## TiNbCN (space group #123)
GGA-PBEsol results
density of states within about 0.2 eV of the Fermi level: 0.374 states/eV per atom
mean Fermi velocity: 7.269 10⁵ m/s
shear modulus (Hill average): 200.1 GPa
Young's modulus (Hill average): 493.4 GPa
elastic constant C11: 556.0 GPa
elastic constant C12: 220.2 GPa
expt.: TiNbCN (alloy, Fm-3m): Young's modulus 460 GPa (sound velocity)

## SnSi5C6 (space group #156), pressurized to 3 GPa
GGA-PBEsol results
remark: without LO-TO splitting
highest zone-center phonon: 949 cm⁻¹

## tetragonal lead titanate (space group #99)
GGA-PBEsol results
lowest optical phonon at the zone centre (negative if imaginary): 89.30 cm⁻¹
mean electronic relative permittivity: 7.189
long-wavelength refractive index (mean over directions): 2.681
birefringence (extraordinary less ordinary index): -0.111
expt.: electronic permittivity 7 (300 K), refractive index 2.75 (tetragonal, at 589 nm)

## Au2CuClBr2 (space group #156)
PET-OMat-S (machine-learned potential) results
volume: 21.7 Å³ per atom

## Rb2TaNbO6 (space group Pm)
GGA-PBEsol results
electron effective mass: 0.53 electron masses

## zinc-blende SiGe, -1% strain applied along the [111] axis
GGA-PBEsol results
calculated band gap: 0.38 eV
expt.: Si0.5Ge0.5 (alloy, amorphous): optical gap 1.45 eV (film, hydrogenated a-Si,Ge:H, about 50 at.% Ge, glow discharge, Tauc plot)

## YSc2In2N5 (space group P1)
GGA-PBE results
remark: doubtful: it includes the strain energy of another functional's geometry
energy relative to the C2/m order: 4.765 meV/atom

## TiRuO4 (space group #113), uniaxial [001] strain of +1%, laterally clamped
SevenNet-0 (machine-learned potential) results
remark: without LO-TO splitting
highest zone-center phonon: 699 cm⁻¹

## NaBiNb2O6 (space group #225)
GGA-PBEsol results
formation energy: -2.16 eV per atom

## SnSi3 (space group #160)
mBJ results
calculated band gap: 0.74 eV

## Na2ZnPbO4 (space group #20)
MACE-MPA-0+D3(BJ) (machine-learned potential) results
remark: without LO-TO splitting
highest zone-center phonon: 586 cm⁻¹

## wurtzite aluminum nitride (space group #186), pressurized to 9 GPa
GGA-PBEsol results
hole mass (harmonic mean over directions): 0.657 m_e

## hafnium silicate (HfSiO4) (space group #109)
r²SCAN results
hole mass (harmonic mean over directions): 1.728 m_e

## FeCoB2 (space group #11), (001) in-plane biaxial strain of +0.8%
GGA-PBE results
density of states within about 0.2 eV of the Fermi level: 0.647 states/eV per atom
spin polarisation near the Fermi level: -69.43 %
largest spin moment on one atom: 1.093 μB
energy relative to the unstrained cell: 1.328 meV/atom
mean in-plane stress, positive in tension: 3.421 GPa

## ZrPdNi2Si4 (space group #6), (001) in-plane biaxial strain of +3%
GGA-PBEsol results
volume: 14.1 Å³ per atom

## CuGaCr2Se6 (space group #146), +1% strain applied along the [0001] axis
r²SCAN results
density of states within about 0.2 eV of the Fermi level: 0.341 states/eV per atom
spin polarisation near the Fermi level: 51.05 %
largest spin moment on one atom: 2.882 μB